Simulation summary

MnPSe₃, two-dimensional structure by LDA (VWN) -> density of states within about 0.2 eV of the Fermi level 0.664 states/eV per atom, spin polarisation near the Fermi level -60.14 %, largest spin moment on one atom 1.738 μB
ZrTiH2 (space group Pmmm), +1% biaxial strain in the (010) plane by GGA-PBEsol -> volume 11.4 Å³ per atom
chalcopyrite ZnSiP₂ by RPBE (remark: doubtful) -> electron effective mass 0.35 electron masses; vs experiment: electron mass = 0.11 m_e
trigonal Ba₃SrTa₂O₉ (space group No. 164), -0.8% biaxial strain in the (11-20) plane by r²SCAN (remark: doubtful) -> hole mass (harmonic mean over directions) 1.630 m_e
monoclinic ordered Sn₀.₂₅Ge₀.₅Si₀.₂₅O₂ (space group No. 5) by GGA-PBEsol -> formation energy -1.84 eV per atom
tetragonal WTa₃ (space group No. 123) by PW91 (remark: doubtful) -> mean Fermi velocity 5.876 10⁵ m/s
rhombohedral EuAu₃Al₇ (space group No. 167) by PBE+U -> formation energy -0.47 eV per atom
κ-Fe₃AlC by LDA (remark: doubtful) -> formation energy -0.30 eV per atom
MoSSe, sheet by HSE03 -> electron affinity 3.90 eV
Ta (space group Im-3m) by r²SCAN -> density of states within about 0.2 eV of the Fermi level 1.256 states/eV per atom, mean Fermi velocity 6.175 10⁵ m/s, Drude plasma energy (mean over directions) 8.844 eV, resistivity times mean free path, ρλ (mean over directions) 4.335 10⁻¹⁶ Ω m²; vs experiment: plasma energy = 7.2 eV (295 K, Drude fit)
rhombohedral ordered Ge₀.₅Sn₀.₅MoTe₃ (space group No. 146), -1.5% biaxial strain in the (0001) plane by rev-vdW-DF2 -> lattice constant a 7.120 Å, lattice constant c 19.69 Å, density 6.620 g/cm³, mean distance to the nearest neighbour 2.760 Å, shortest distance from Sn to its first shell of neighbours 3.007 Å, longest distance from Sn to its first shell of neighbours 3.844 Å
monoclinic VWSi₄ (space group No. 12) by GGA-PBEsol -> density of states within about 0.2 eV of the Fermi level 0.327 states/eV per atom
cubic SrZrPt₄ (space group No. 216), -0.75% biaxial strain in the (110) plane by GGA-PBEsol -> density of states within about 0.2 eV of the Fermi level 0.478 states/eV per atom, energy relative to the unstrained cell 1.706 meV/atom, mean in-plane stress, positive in tension -2.083 GPa
zinc-blende ZnO by MACE-MPA-0 (machine-learned potential) -> bulk modulus 129 GPa; vs experiment: ZnO (wurtzite, P63mc): bulk modulus = 142.4 GPa
zinc-blende ZnS (space group F-43m), +0.5% biaxial strain in the (111) plane by GGA-PBEsol -> volume 19.3 Å³ per atom; vs experiment: unstrained ZnS (F-43m): volume = 19.78 Å³/atom (diffraction)
2H-Ag, -3% biaxial strain in the (0001) plane, other dimensions held by LDA (remark: doubtful) -> density of states within about 0.2 eV of the Fermi level 0.282 states/eV per atom, energy relative to the unstrained cell 32.18 meV/atom